First-principles data

* AlB₇N₈ in No. 156: PET-OMat-S (machine-learned potential) mean κ_lat (T = 300 K) 230.4 W/(m·K), phonon thermal conductivity perpendicular to the c-axis at 300 K 299.9 W/(m·K), κ_ph ∥ c at 300 K 91.65 W/(m·K), orientation-averaged phonon thermal conductivity at 300 K for isotopically pure material 302.1 W/(m·K)
* 1T-HfS₂: r2SCAN+D3(BJ) mean κ_lat (T = 300 K) 13.07 W/(m·K), phonon thermal conductivity perpendicular to the c-axis at 300 K 18.21 W/(m·K), orientation-averaged phonon thermal conductivity at 300 K for isotopically pure material 13.16 W/(m·K)
* wurtzite SiC, under uniaxial strain of -0.8% in the [1-100] direction: PET-OMat-S (machine-learned potential) mean κ_lat (T = 300 K) 442.1 W/(m·K), phonon thermal conductivity perpendicular to the c-axis at 300 K 477.9 W/(m·K), κ_ph ∥ c at 300 K 370.6 W/(m·K), orientation-averaged phonon thermal conductivity at 300 K for isotopically pure material 495.5 W/(m·K); vs lab value: unstrained SiC (6H, P63mc): thermal conductivity = 4.9 W/(cm K), or 490 W/(m K) (in the basal plane, 298 K), thermal conductivity = 273 W/(m K) (single crystal, along c, 300 K, semi-insulating); unstrained SiC (phase not stated): thermal conductivity = 4.9 W/(cm K), or 490 W/(m K) (approximate)
* BeLiP in No. 129, under uniaxial strain of +1.5% in the [001] direction: PET-OMAD-S (machine-learned potential) mean κ_lat (T = 300 K) 9.303 W/(m·K), phonon thermal conductivity perpendicular to the c-axis at 300 K 11.66 W/(m·K), κ_ph ∥ c at 300 K 4.587 W/(m·K), orientation-averaged phonon thermal conductivity at 300 K for isotopically pure material 9.418 W/(m·K)
* Ge₃Si in No. 160: PET-OMAD-S (machine-learned potential) mean κ_lat (T = 300 K) 39.77 W/(m·K), phonon thermal conductivity perpendicular to the c-axis at 300 K 41.39 W/(m·K), κ_ph ∥ c at 300 K 36.53 W/(m·K), orientation-averaged phonon thermal conductivity at 300 K for isotopically pure material 44.73 W/(m·K)
* α-Ge: r²SCAN mean κ_lat (T = 300 K) 61.45 W/(m·K), orientation-averaged phonon thermal conductivity at 300 K for isotopically pure material 69.69 W/(m·K); vs lab value: thermal conductivity = 60 W/(m K) (bulk)
* ZnBe₃Se₄ in No. 215: GGA-PBEsol (remark: doubtful: two programs disagree under PBEsol) mean κ_lat (T = 300 K) 28.74 W/(m·K), orientation-averaged phonon thermal conductivity at 300 K for isotopically pure material 33.11 W/(m·K)
* zinc-blende GaN in No. 216, external pressure of 8 GPa: PET-OMat-S (machine-learned potential) mean κ_lat (T = 300 K) 254.9 W/(m·K), orientation-averaged phonon thermal conductivity at 300 K for isotopically pure material 356.1 W/(m·K); vs lab value: GaN (P63mc) at ambient pressure: thermal conductivity = 195 W/(m K) (300 K, handbook value)
* NaCl-type MgTe, external pressure of 1 GPa: PET-OMat-S (machine-learned potential) mean κ_lat (T = 300 K) 5.391 W/(m·K), orientation-averaged phonon thermal conductivity at 300 K for isotopically pure material 5.501 W/(m·K)
* γ-Mg₂GeO₄: GGA-PBEsol mean κ_lat (T = 300 K) 32.51 W/(m·K), orientation-averaged phonon thermal conductivity at 300 K for isotopically pure material 33.89 W/(m·K)
* GaAlN₂ in No. 129, periodic 2/2 multilayer: PET-OMAD-S+D3(BJ) (machine-learned potential) mean κ_lat (T = 300 K) 20.16 W/(m·K), phonon thermal conductivity perpendicular to the c-axis at 300 K 21.50 W/(m·K), κ_ph ∥ c at 300 K 17.46 W/(m·K), orientation-averaged phonon thermal conductivity at 300 K for isotopically pure material 20.29 W/(m·K)
* Ga₄NPAs₂ in No. 82: PET-OMAD-S+D3(BJ) (machine-learned potential) mean κ_lat (T = 300 K) 25.51 W/(m·K), phonon thermal conductivity perpendicular to the c-axis at 300 K 26.67 W/(m·K), κ_ph ∥ c at 300 K 23.19 W/(m·K), orientation-averaged phonon thermal conductivity at 300 K for isotopically pure material 26.09 W/(m·K)
* ZnMgSSe in No. 25, external pressure of 2 GPa: PET-MAD-S 1.6 (machine-learned potential) mean κ_lat (T = 300 K) 18.32 W/(m·K), orientation-averaged phonon thermal conductivity at 300 K for isotopically pure material 19.56 W/(m·K)
* wurtzite CdSe: r²SCAN mean κ_lat (T = 300 K) 8.026 W/(m·K), phonon thermal conductivity perpendicular to the c-axis at 300 K 7.773 W/(m·K), κ_ph ∥ c at 300 K 8.533 W/(m·K), orientation-averaged phonon thermal conductivity at 300 K for isotopically pure material 8.232 W/(m·K); vs lab value: thermal conductivity = 4.53 W/(m K) (295 K), thermal conductivity = 6.2 W/(m K) (hexagonal, point group 6mm, single crystal, in the basal plane, 293 K), thermal conductivity = 6.9 W/(m K) (hexagonal, single crystal, along c, undoped)
* β-cristobalite SiO2 in I-42d: PET-MAD-S 1.6+D3(BJ) (machine-learned potential) mean κ_lat (T = 300 K) 12.54 W/(m·K), phonon thermal conductivity perpendicular to the c-axis at 300 K 13.05 W/(m·K), κ_ph ∥ c at 300 K 11.51 W/(m·K), orientation-averaged phonon thermal conductivity at 300 K for isotopically pure material 12.56 W/(m·K); vs lab value: SiO2 (amorphous, fused silica): thermal conductivity = 1.4 W/(m K) (bulk); SiO2 (low quartz, P3121): thermal conductivity = 10 W/(m K) (single crystal, along c, 298 K); SiO2 (quartz, P3121): thermal conductivity = 7.24 W/(m K) (single crystal, in the basal plane, 273 K)
* Al₂SbBi in No. 122: r²SCAN (remark: doubtful) mean κ_lat (T = 300 K) 19.25 W/(m·K), phonon thermal conductivity perpendicular to the c-axis at 300 K 19.43 W/(m·K), κ_ph ∥ c at 300 K 18.88 W/(m·K), orientation-averaged phonon thermal conductivity at 300 K for isotopically pure material 19.40 W/(m·K)
* MgS2 in Pa-3, -1% biaxial strain in the (001) plane: PET-OMAD-S (machine-learned potential) mean κ_lat (T = 300 K) 9.545 W/(m·K), orientation-averaged phonon thermal conductivity at 300 K for isotopically pure material 9.721 W/(m·K)
* zinc-blende AlP in No. 216, biaxially strained by -1.5% in the (111) plane: PET-OMAD-S (machine-learned potential) mean κ_lat (T = 300 K) 87.04 W/(m·K), phonon thermal conductivity perpendicular to the c-axis at 300 K 84.86 W/(m·K), κ_ph ∥ c at 300 K 91.41 W/(m·K), orientation-averaged phonon thermal conductivity at 300 K for isotopically pure material 87.04 W/(m·K); vs lab value: unstrained AlP (F-43m): thermal conductivity = 0.9 W/(cm K), or 90 W/(m K) (300 K); unstrained AlP (sphalerite, F-43m): thermal conductivity = 92 W/(m K) (300 K); unstrained AlP (zincblende, F-43m): thermal conductivity = 90 W/(m K) (298 K)
* β-Si3N4 in P63/m, +2% uniaxial strain along [0001]: PET-OMat-S (machine-learned potential) mean κ_lat (T = 300 K) 149.3 W/(m·K), phonon thermal conductivity perpendicular to the c-axis at 300 K 106.5 W/(m·K), κ_ph ∥ c at 300 K 234.8 W/(m·K), orientation-averaged phonon thermal conductivity at 300 K for isotopically pure material 155.8 W/(m·K); vs lab value: unstrained Si3N4 (P63/m): thermal conductivity = 69 W/(m K) (in the basal plane, 300 K); unstrained Si3N4 (β, P63/m): thermal conductivity = 0.3 W/(cm K) (ceramic, 298 K, hot-pressed), thermal conductivity = 180 W/(m K) (along c, from thermal diffusivity)
* Al₂GaN₃ in No. 71, external pressure of 6 GPa: r²SCAN (remark: doubtful: two programs disagree under PBEsol) mean κ_lat (T = 300 K) 33.91 W/(m·K), orientation-averaged phonon thermal conductivity at 300 K for isotopically pure material 34.23 W/(m·K)
* ThO₂ in No. 225, under uniaxial strain of -2.25% in the [111] direction: PET-MAD-S 1.6+D3(BJ) (machine-learned potential) mean κ_lat (T = 300 K) 13.59 W/(m·K), phonon thermal conductivity perpendicular to the c-axis at 300 K 12.80 W/(m·K), κ_ph ∥ c at 300 K 15.17 W/(m·K), orientation-averaged phonon thermal conductivity at 300 K for isotopically pure material 13.60 W/(m·K); vs lab value: unstrained ThO2 (Fm-3m): thermal conductivity = 10 W/(m K), thermal conductivity = 14 W/(m K) (300 K); unstrained ThO2 (cubic, Fm-3m): thermal conductivity = 10 W/(m K) (ceramic, 293 K)
* tetragonal zircon VBiO₄, under uniaxial strain of +1.5% in the [001] direction: PET-OMAD-S (machine-learned potential) mean κ_lat (T = 300 K) 1.789 W/(m·K), phonon thermal conductivity perpendicular to the c-axis at 300 K 1.383 W/(m·K), κ_ph ∥ c at 300 K 2.603 W/(m·K), orientation-averaged phonon thermal conductivity at 300 K for isotopically pure material 1.790 W/(m·K); vs lab value: unstrained VBiO4 (C2/c): thermal conductivity = 1.74 W/(m K) (polycrystal, 96% dense, 295 K, laser flash diffusivity with DSC heat capacity)
* Al₃P₂As in No. 156, external pressure of 1 GPa: PET-OMat-S (machine-learned potential) mean κ_lat (T = 300 K) 47.48 W/(m·K), phonon thermal conductivity perpendicular to the c-axis at 300 K 54.42 W/(m·K), κ_ph ∥ c at 300 K 33.58 W/(m·K), orientation-averaged phonon thermal conductivity at 300 K for isotopically pure material 47.48 W/(m·K)
* chalcostibite CuSbS₂, under uniaxial strain of +0.5% in the [001] direction: PET-OMat-S (machine-learned potential) mean κ_lat (T = 300 K) 2.408 W/(m·K), orientation-averaged phonon thermal conductivity at 300 K for isotopically pure material 2.414 W/(m·K); vs lab value: unstrained CuSbS2 (Pnma): thermal conductivity = 1.5 W/(m K) (300 K)